With DFT (r2SCAN), we obtain for chalcopyrite ZnSnAs2 a V/N of 25.3 Å³ per atom. Experimentally, it has a volume of 25.04 Å³/atom (diffraction). With DFT (r2SCAN), we obtain for CaB2S4 (No. 161) a V/N of 20.6 Å³ per atom.